DFT results

We ran r2SCAN on V(O)⁰ (next to 1 Mg and 3 Zn) in ordered Mg₀.₅Zn₀.₅O [P4̄2₁m, tetragonal] (supercell size: 32 atoms, reference: pure elements) and found that its formation enthalpy is 4.64 eV.

When a neutral B interstitial in SrNi3Si2 [P63/mmc] (36-atom cell) is calculated with WC, the DOS near EF (about ±0.4 eV) is 0.505 states/eV per atom.

We ran OFR2 on Sn₂Cu₂AuPd [Imma, orthorhombic] and found that its calculated bandgap is 0.00 eV.

We ran PET-OMat-S (machine-learned potential) on Zr2Hf4SeS [Amm2] and found that its Hill-averaged shear modulus GH is 42.92 GPa, its Hill Young's modulus EH is 114.8 GPa, its max. Γ phonon freq. (computed cell) is 276.4 1/cm, its mixing energy relative to ZrHf₂S and ZrHf₂Se in the Cmcm structure is 4.449 meV per atom, its Poisson's ratio (Voigt–Reuss–Hill average) is 0.338 and its polycrystalline P-wave velocity is 4.073 km s⁻¹.

We ran HISS on the (100) surface of LaCoGeN [P4/nmm] (7.6 Å film) (remark: doubtful: this k-mesh is coarse for a metal) and found that its work function φ is 2.69 eV.

We ran r2SCAN on Ni₇PdPt₃ [P1, triclinic] and found that its unit-cell parameter a is 4.478 Å, its unit-cell edge length b is 5.782 Å and its length of lattice vector c is 5.849 Å.

When In substituting for Sn in Hf2SnS3Se3 [P3m1] (1 in 4) is calculated with r2SCAN+rVV10, the calculated widest gap in the density of states around EF is 0.735 eV and the calculated occupied-unoccupied gap is 0.000 eV.

When In₂Y₆N [Fm3̄m, cubic] is calculated with PBEsol, the bulk modulus K is 66 GPa.

When a PdIr₂Cr(101̄0) slab [R3̄m, rhombohedral] (7.7 Å thick) is calculated with HSE06 (remark: doubtful: it includes the strain energy of another functional's geometry), the specific surface energy is 2.47 J/m^2.

We ran r2SCAN on Ga(Ge) (5-fold site) in ZnIr₄Ca₂Ge₃ [C222, orthorhombic] (substituted fraction x = 1/9) and found that its DOS near EF (about ±0.4 eV) is 0.340 states/eV per atom.

When Al₄CrMn₃B₄ [Cm, monoclinic] is calculated with PBEsol, the volume is 11.0 Å³/atom.

We ran HSE06 on Ca(K) in Bi₂CuKS₄ [P2₁, monoclinic] (substituted fraction x = 1/4) and found that its calculated widest gap in the density of states around EF is 1.167 eV and its calculated occupied-unoccupied gap is 0.000 eV.

We ran MS-B86bl on a RuWTa₄(110) slab [P4/mmm, tetragonal] (9.0 Å thick) and found that its DOS near EF (about ±0.2 eV) is 0.797 states/eV per atom.

We ran r2SCAN on the (110) surface of Ni4CuAl3 [P4/mmm] (8.1 Å film) and found that its DOS near EF (about ±0.2 eV) is 0.555 states/eV per atom.

We ran r2SCAN on a Cu₃Pd₈(001) slab [C2/m, monoclinic] (9.4 Å thick) and found that its work function φ is 4.56 eV.

We ran vdW-DF-cx on La8SiSb5Bi2 [I-42d] (far pair) and found that its DOS near EF (about ±0.4 eV) is 0.493 states/eV per atom.

When S(Te) in CuSbTe [P2₁3, cubic] (substituted fraction x = 1/8) is calculated with r2SCAN, the unit-cell parameter a is 6.505 Å, the average of the 4 shortest interatomic distances from the doping site is 2.556 Å and the relative change in volume per atom is -2.001 %.

When a CuRhIrBa(112̄0) slab [R3m, rhombohedral] (8.7 Å thick) is calculated with LDA (remark: doubtful: it includes the strain energy of another functional's geometry), the specific surface energy is 1.80 J/m^2.

We ran SG4 on In substituting for Pb in Hf5CuPb3 [P63/mcm] (1 in 12) (remark: doubtful: it includes the strain energy of another functional's geometry) and found that its energy of substitution is -0.09 eV.

When a two-dimensional crystal of Sn₃Zr₂S₅Se₅ [Cm, monoclinic] (1 ML) is calculated with LDA (remark: doubtful: it includes the strain energy of another functional's geometry), the formation energy per atom is -0.75 eV per atom.

We ran rVV10 on As(P) (site 2 of 2) in HgP₂ [Cm, monoclinic] (substituted fraction x = 1/24) and found that its energy of substitution is 0.08 eV.

When a Cu₃Ni(112̄0) slab [P6̄m2, hexagonal] (5.0 Å thick) is calculated with r2SCAN (remark: doubtful: it includes the strain energy of another functional's geometry), the specific surface energy is 1.97 J/m^2.

When RhCo2Ni [P4mm] is calculated with HSE06 (remark: doubtful: it includes the strain energy of another functional's geometry), the formation energy per atom is -0.07 eV per atom.

We ran PBEsol on Co₄ZrP₂ [P4₂/mnm, tetragonal] and found that its DOS near EF (about ±0.4 eV) is 1.070 states/eV per atom, its DOS spin polarization near EF is -7.81 %, its Hill-averaged shear modulus GH is 115.7 GPa, its Hill Young's modulus EH is 299.4 GPa, its single-crystal elastic constant C11 is 355.9 GPa and its single-crystal elastic constant C12 is 195.0 GPa.

When a ZnMgSr(112̄0) slab [P6̄m2, hexagonal] (12.0 Å thick) is calculated with LDA, the work function φ is 3.22 eV.

When AgCuLi₂O₄ [Pmm2, orthorhombic] is calculated with OFR2, the volume is 11.2 Å³/atom.

When a ZrScPSe(112̄0) slab [R3m, rhombohedral] (3.7 Å thick) is calculated with r2SCAN+rVV10, the specific surface energy is 1.38 J/m^2.

We ran r2SCAN on Ta(W)⁰ (6-fold site) in MoW₂TaAs₆ [Cm, monoclinic] (periodic cell with 30 atoms) and found that its mean radial shift ⟨Δr⟩ of the defect's first neighbours (negative if inward) is 0.026 Å and its maximum atomic displacement in the host lattice is 0.047 Å.

We ran GAM on the (110) surface of Ag3CuAl2 [P4mm] (8.6 Å film) (remark: doubtful: it includes the strain energy of another functional's geometry) and found that its specific surface energy is 1.14 J/m^2.

We ran PET-OMat-S (machine-learned potential) on Fe₃Mn₂ [C2/m, monoclinic] and found that its bulk modulus K is 175 GPa. Experiment gives Fe3Mn2 (alloy, Fm-3m) a bulk modulus of 123 GPa (293 K, ultrasonic pulse-echo overlap).

When V(Co)⁰ (next to 12 Co) in CuCo₇ [Fm3̄m, cubic] (supercell of 32 atoms, under copper-rich conditions) is calculated with r2SCAN+rVV10, the formation enthalpy is 1.70 eV.

We ran optB88-vdW on YPd5Si [P4/mmm] and found that its DOS near EF (about ±0.4 eV) is 0.174 states/eV per atom.